In6Se3S2 (space group C2/m) by r2SCAN meta-GGA -> lattice constant a 6.948 Å, lattice constant b 4.011 Å, lattice constant c 20.50 Å
ordered HfTaSe₃.₅Te₀.₅ (space group Pm), Bi_Se (site 5 of 7), 1 in every 14 substituted by rVV10 -> density of states within about 0.4 eV of the Fermi level 0.470 states/eV per atom
Au2Ga5 (space group C2/c), (001) surface, 12.3 Å film by r2SCAN meta-GGA -> work function 4.4 eV
Mn₂LaBaS₅ (space group P4/mmm), neutral S_Mn, 36-atom supercell, elemental reference states by DFT (PBEsol) (remark: not the ground state; doubtful) -> formation energy 0.5 eV
Zn₄Pd₂Y (space group P4₂/mnm), (100) face, 7.3 Å thick layer by optB88-vdW (remark: doubtful) -> density of states within about 0.2 eV of the Fermi level 0.603 states/eV per atom
Sr2NbN3 (space group C2/c) by sX-LDA -> calculated band gap 3.0 eV
Ni₂Ir₅Fe₂, slab model of the (001) surface, about 11 Å thick, orientation given in the ordered crystal's axes, with manganese in place of the outermost iron by vdW-DF-C09 -> net magnetic moment 0.6 μB per atom
CoFe₃ (space group P4/nmm) by SevenNet-l3i5 (machine-learned potential) -> elastic constant C44 125.0 GPa, Poisson's ratio (Hill average) 0.389, longitudinal speed of sound in a polycrystal 7.410 km/s, transverse speed of sound in a polycrystal 3.156 km/s, elastic Debye temperature 466.9 K
InPtRhSc (space group I-4m2) by r2SCAN+D3(BJ)-ATM -> calculated band gap 0.0 eV
Al3N2As (space group P63mc), Zn substituting for Al (next to 4 N), 1 in 24 by DFT (PBEsol) -> density of states within about 0.4 eV of the Fermi level 0.138 states/eV per atom
PbClI (space group P3m1), sheet, 2 layers by r2SCAN+rVV10 (remark: doubtful) -> electron affinity 3.7 eV
InAl₂Cu₃Se₆ (space group C2) by HISS+SOC (remark: doubtful: it includes the strain energy of another functional's geometry) -> energy of mixing from CuAlSe2 and CuInSe2 in the P-4m2 structure -8.226 meV/atom
Al₄Cu₂Ni₃Pt (space group P3m1) by r2SCAN+rVV10 -> density of states within about 0.2 eV of the Fermi level 0.497 states/eV per atom
ordered ScTe₀.₅S₀.₅ (space group P6₃/mmc), (11-20) face, 7.6 Å thick layer by MACE-MPA-0 (machine-learned potential) -> surface energy 0.8 J/m²
Ba2MnS3 (space group Pnma) by r2SCAN meta-GGA (remark: not the ground state) -> lattice constant a 8.855 Å, lattice constant b 4.333 Å, lattice constant c 17.17 Å [measured: a = 8.89, b = 4.336, c = 17.221 Å (293 K, diffraction, on the paper's own axes)]
Ga8Al4As2BiSb9 (space group P3m1), middle pair by HSE06 hybrid DFT -> calculated gap between filled and empty levels 0.120 eV
ordered Ga₀.₆₂₅Al₀.₃₇₅Sb (space group Cm), Si_Al (site 2 of 3), 1 in every 6 substituted by HSE06 hybrid DFT -> calculated widest gap near the Fermi level 0.524 eV, calculated gap between filled and empty levels 0.000 eV
Al₈Ga₂V (space group P-1), (001) face, 20.8 Å thick layer by DFT (PBEsol) -> density of states within about 0.2 eV of the Fermi level 0.549 states/eV per atom
CdZn4S2Te3 (space group Cm) by r2SCAN meta-GGA -> lattice constant a 7.271 Å, lattice constant b 4.198 Å, lattice constant c 17.25 Å
Sc4CNO2 (space group I4/mmm), (100) surface, 11.2 Å film by HISS (remark: doubtful: it includes the strain energy of another functional's geometry) -> surface energy 1.2 J/m²
FeRuSi (space group Cmcm), Co_Fe, with 25% cobalt by r2SCAN meta-GGA -> density of states within about 0.4 eV of the Fermi level 0.624 states/eV per atom, spin polarisation near the Fermi level -43.57 %, net spin moment of the cell 10.03 μB, largest spin moment on one atom 2.551 μB
NiCo₂, slab model of the (001) surface, parent-cubic {100} orientation, thickness of about 10 Å, with replacement of the outermost cobalt by rhodium by HSE06 hybrid DFT (remark: doubtful) -> density of states within about 0.2 eV of the Fermi level 0.275 states/eV per atom, spin polarisation near the Fermi level -40.68 %
Ga₆Hf₁₀C (space group P-31m), neutral Gaᵢ, 34-atom supercell, elemental reference states by DFT (PBEsol) -> formation energy 0.6 eV
Ga₂Ni₂RuFeMn₂ (space group P-4m2) by HSE06 hybrid DFT (remark: doubtful) -> energy of mixing from MnRuNiGa and MnFeNiGa in the F-43m structure -73.13 meV/atom
Cu₄AgCa (space group F-43m) by r2SCAN+SOC -> density of states within about 0.4 eV of the Fermi level 0.397 states/eV per atom
Y3InS (space group Cmcm), (100) surface, 5.8 Å film by r2SCAN meta-GGA -> density of states within about 0.2 eV of the Fermi level 0.910 states/eV per atom
BiNiAsO₅ (space group P-1), neutral v_Bi, 32-atom supercell, elemental reference states by DFT (PBEsol) -> formation energy 3.8 eV
Ba₄N₂HBr (space group R-3m), neutral v_Ba (6-fold site), 32 atoms per supercell by HSE06 hybrid DFT -> mean outward shift of the defect site's first shell of neighbours 0.238 Å, largest shift of a host atom 0.269 Å
ordered K₀.₂₅Li₀.₇₅TaO₃ (space group Im-3) by DFT (PBEsol) -> lattice constant a 7.609 Å
ZnSnCdO₃ (space group P2₁/m), neutral Cd_Sn, 24-atom supercell, elemental reference states by r2SCAN+D3(BJ)-ATM -> formation energy 1.4 eV
AgY₅Se₄ (space group C2/m) by r2SCAN meta-GGA -> formation energy -1.7 eV per atom
CoZnAg₂TeO₆ (space group C2) by DFT-LDA -> net magnetic moment 0.3 μB per atom